* AlAsGa2P2 [No. 156], under 4 GPa pressure: DFT (PBEsol) volume 20.1 Å³/atom
* MoZrTiS6 (molybdenum zirconium titanium sulfide), two-dimensional structure: DFT (r2SCAN) (remark: doubtful: it includes the strain energy of another functional's geometry) energy of formation -1.26 eV/atom
* SnF2 (tin(II) fluoride) [No. 92], -1.6% [100] uniaxial strain: GLLB-SC calculated band gap 5.33 eV
* HgZn3S4 [P3m1], +0.75% biaxial strain in the (0001) plane: PET-OMat-S (machine-learned potential) energy relative to the unstrained cell 0.840 meV/atom, mean in-plane stress, positive in tension 0.820 GPa
* defect chalcopyrite mercury gallium selenide [No. 82], uniaxial [001] strain of +1.5%, laterally clamped: DFT (PBEsol) (remark: doubtful) static permittivity 13.5
* hexagonal nickel antimonide, under biaxial strain of -2% in the (0001) plane: DFT (r2SCAN) strain normal to the (0001) plane 1.780 %
* CaCN2 (calcium cyanamide) [No. 166], applied [0001]–[1-100] shear of +3%: GLLB-SC mean electron mass 0.62 m_e
* Rb2MnFeF8 (rubidium manganese iron fluoride) [No. 14]: DFT (r2SCAN) largest spin moment on one atom 4.260 μB
* β-indium monoselenide [No. 194]: hybrid DFT (HSE06) calculated smallest direct gap 1.014 eV; vs observed: band gap 1.34 eV (as the energy of the lowest free exciton, at 17 K, by optical absorption, on a single crystal)
* ZrPdGe2 (zirconium palladium germanide) [No. 26]: PET-OMat-S (machine-learned potential) lowest optical phonon at the zone centre (negative if imaginary) 50.24 cm⁻¹
* ZrTi3O8 (zirconium titanium oxide) [No. 115], under biaxial strain of -1.2% in the (001) plane: PET-MAD-S 1.6+D3(BJ) (machine-learned potential) energy relative to the unstrained cell 3.025 meV/atom, mean in-plane stress, positive in tension -3.360 GPa
* KScHf2O6 (potassium scandium hafnium oxide) [No. 121]: MACE-MPA-0 (machine-learned potential) volume 12.9 Å³/atom
* MnB2 (manganese diboride) [No. 191]: DFT (PBEsol) (remark: not the ground state) lowest optical phonon at the zone centre (negative if imaginary) 390.8 cm⁻¹
* intermetallic Hf2Au [No. 139], under biaxial strain of +3% in the (001) plane: DFT (PBE) lattice constant a 3.344 Å, lattice constant c 11.24 Å, density 14.64 g/cm³, mean distance to the nearest neighbour 2.984 Å, shortest distance from Au to its first shell of neighbours 2.984 Å, longest distance from Au to its first shell of neighbours 3.344 Å; vs observed: unstrained Hf2Au (C11b, I4/mmm): a = 3.231, c = 11.606 Å
* CaTiO3 (calcium titanium oxide) [No. 160], at the lattice parameters of SrTiO3: DFT (PBEsol) lowest optical phonon at the zone centre (negative if imaginary) -44.68 cm⁻¹
* rock-salt lanthanum monotelluride [No. 225]: DFT-LDA volume 32.3 Å³/atom; vs observed: volume 33.32 Å³/atom (diffraction)
* MoNbN2 (molybdenum niobium nitride) [No. 187]: PET-OMat-S (machine-learned potential) volume 10.5 Å³/atom
* K2SnWO6 [P4/mmm]: PET-OMat-S (machine-learned potential) elastic constant C44 76.86 GPa, Poisson's ratio (Hill average) 0.224, longitudinal speed of sound in a polycrystal 6.630 km/s, transverse speed of sound in a polycrystal 3.956 km/s, elastic Debye temperature 548.0 K
* intermetallic SnPb3 [No. 115], at the lattice parameters of GePb3: SCAN calculated band gap 0.00 eV
* HfTi3O8 (hafnium titanium oxide) [No. 6]: DFT (PBEsol) energy of formation -3.19 eV/atom
* intermetallic MgAg4Cd2Sn [No. 166], -1% [0001] uniaxial strain: TPSS density of states within about 0.2 eV of the Fermi level 0.267 states/eV per atom
* BiAlO3 (bismuth aluminum oxide) [No. 140]: DFT (PBE) volume 11.0 Å³/atom
* CuSbSe2 [Immm]: r2SCAN+rVV10 density of states within about 0.2 eV of the Fermi level 0.153 states/eV per atom
* O3-type sodium chromium disulfide [No. 166]: DFT (r2SCAN) lowest optical phonon at the zone centre (negative if imaginary) 149.2 cm⁻¹
* MgZn5O6 [R3], at 4 GPa: rigid-ion Morse (force field) volume 11.4 Å³/atom
* HfCl4 [P2/c]: HSE06@PBE calculated band gap 5.37 eV
* hexagonal diamond (carbon), under 6 GPa pressure: LDA (VWN) hole mass (harmonic mean over directions) 0.462 m_e; vs observed: C (diamond, Fd-3m) at ambient pressure: hole mass 0.75 m_e (Hall effective mass)
* In6PtGe2O9 [Fm-3m], +0.5% biaxial strain in the (001) plane: HSE06@PBE calculated smallest direct gap 2.315 eV
* MgZnO2 (magnesium zinc oxide) [No. 6], under biaxial strain of +2% in the (010) plane: DFT (PBE) mean electron mass 0.25 m_e
* Hg2InVAs4 (mercury indium vanadium arsenide) [No. 82]: DFT (r2SCAN) calculated band gap 0.00 eV
* TaVS2 [R-3m]: DFT-LDA density of states within about 0.2 eV of the Fermi level 1.114 states/eV per atom, mean Fermi velocity 3.253 10⁵ m/s, largest spin moment on one atom 0.000 μB
* Br2H2K2Sr [No. 123], under 8 GPa pressure: HSE06@PBE calculated smallest direct gap 3.760 eV